Within HSE06, Mn2CdHgS3Se in Pm (remark: not the ground state) is found to have a density of 4.975 g/cm³, a mean distance to the nearest neighbour of 2.495 Å, a lattice constant a of 6.737 Å, a lattice constant b of 4.146 Å, a lattice constant c of 7.145 Å and a β of the conventional cell of 90.07 °. orthorhombic Sn2Cs2Br5Cl in Pmc2_1 was studied in r2SCAN, where its density equals 4.243 g/cm³, its mean distance to the nearest neighbour equals 3.008 Å, its lattice constant a equals 4.457 Å, its lattice constant b equals 17.00 Å, its lattice constant c equals 9.693 Å and its mean distance from Br to its nearest neighbour equals 2.882 Å. tetragonal CaCs2Cl4 in I4/mmm was studied in HSE06, where its density equals 2.915 g/cm³, its mean distance to the nearest neighbour equals 2.929 Å, its lattice constant a equals 5.418 Å, its lattice constant c equals 17.38 Å and its mean distance from the Ca site to its 6 nearest neighbours equals 2.717 Å. hexagonal Al3Ga2IrSc3 in P-62m was studied in r2SCAN, where its density equals 5.753 g/cm³, its mean distance to the nearest neighbour equals 2.660 Å, its lattice constant a equals 6.656 Å, its lattice constant c equals 4.118 Å and its mean distance from the Ir site to its 9 nearest neighbours equals 2.658 Å. In experiments on AlCuTe2 (chalcopyrite, I-42d), the density is 5.47 g/cm³ (298 K). rhombohedral AlCuTe2 in R-3m was studied in PBEsol, where its density equals 6.620 g/cm³, its mean distance to the nearest neighbour equals 2.774 Å, its lattice constant a equals 3.952 Å, its lattice constant c equals 19.23 Å and its mean distance from the Cu site to its 6 nearest neighbours equals 2.759 Å. Within r2SCAN, rhombohedral IrGe in R-3m is found to have a density of 13.12 g/cm³, a mean distance to the nearest neighbour of 2.457 Å, a lattice constant a of 4.045 Å, a lattice constant c of 14.19 Å and a mean distance from the Ir site to its 7 nearest neighbours of 2.592 Å. tetragonal InPt6Ge in I-42m was studied in PBEsol, where its density equals 18.17 g/cm³, its mean distance to the nearest neighbour equals 2.624 Å, its lattice constant a equals 5.578 Å, its lattice constant c equals 7.976 Å and its mean distance from the In site to its 12 nearest neighbours equals 2.807 Å. BaSr3O4 in Pm-3m (+1% biaxial strain in the (001) plane) was studied in HSE06, where its density equals 5.214 g/cm³, its mean distance to the nearest neighbour equals 2.615 Å, its shortest distance from Sr to its first shell of neighbours equals 2.615 Å, its longest distance from Sr to its first shell of neighbours equals 2.658 Å and its strain normal to the (001) plane equals -0.630 %. orthorhombic TiHf2Sc6Mg3 in Cmmm was studied in r2SCAN, where its density equals 4.503 g/cm³, its mean distance to the nearest neighbour equals 3.131 Å, its lattice constant a equals 4.558 Å, its lattice constant b equals 13.69 Å, its lattice constant c equals 8.835 Å and its mean distance from Hf to its 12 nearest neighbours equals 3.155 Å. Within r2SCAN, cubic BiBaNa in F-43m is found to have a density of 4.735 g/cm³, a mean distance to the nearest neighbour of 3.478 Å, a lattice constant a of 8.031 Å and a mean distance from the Bi site to its 8 nearest neighbours of 3.478 Å. CaCd3Ru2Zn6 in R3m was studied in r2SCAN, where its density equals 8.088 g/cm³, its mean distance to the nearest neighbour equals 2.722 Å, its lattice constant a equals 5.206 Å, its lattice constant c equals 25.50 Å, its mean distance from Ca to its 16 nearest neighbours equals 3.093 Å and its mean distance from Cd to its 16 nearest neighbours equals 3.086 Å. In the lab, AlAu (monoclinic B31, P21/m) shows a density of 10.7 g/cm³. Within r2SCAN, hexagonal AlAu in P6/mmm is found to have a density of 9.659 g/cm³, a mean distance to the nearest neighbour of 2.702 Å, a lattice constant a of 5.566 Å, a lattice constant c of 4.306 Å and a mean distance from the Au site to its 10 nearest neighbours of 2.744 Å. In experiments on EuMg2As2 (P-3m1), a = 4.393, c = 7.321 Å (X-ray diffraction). trigonal EuMg2As2 in P-3m1 was studied in PBEsol, where its density equals 4.976 g/cm³, its mean distance to the nearest neighbour equals 2.736 Å, its lattice constant a equals 4.362 Å, its lattice constant c equals 7.098 Å and its mean distance from the Eu site to its 6 nearest neighbours equals 3.081 Å. Within r2SCAN, monoclinic CuCo2VTa2 in C2/m is found to have a density of 12.45 g/cm³, a mean distance to the nearest neighbour of 2.500 Å, a lattice constant a of 8.106 Å, a lattice constant b of 4.879 Å, a lattice constant c of 4.857 Å and a β of the conventional cell of 124.4 °. Within PBEsol, TiRu in Cmmm is found to have a density of 8.639 g/cm³, a mean distance to the nearest neighbour of 2.533 Å, a lattice constant a of 3.062 Å, a lattice constant b of 4.634 Å, a lattice constant c of 4.035 Å and a mean distance from the Ti site to its 12 nearest neighbours of 2.792 Å. Within r2SCAN, tetragonal Ga2InNaS4 in I4/m is found to have a density of 3.553 g/cm³, a mean distance to the nearest neighbour of 2.467 Å, a lattice constant a of 7.823 Å, a lattice constant c of 6.192 Å, a mean distance from In to its 6 nearest neighbours of 3.105 Å and a mean distance from Na to its 6 nearest neighbours of 2.913 Å.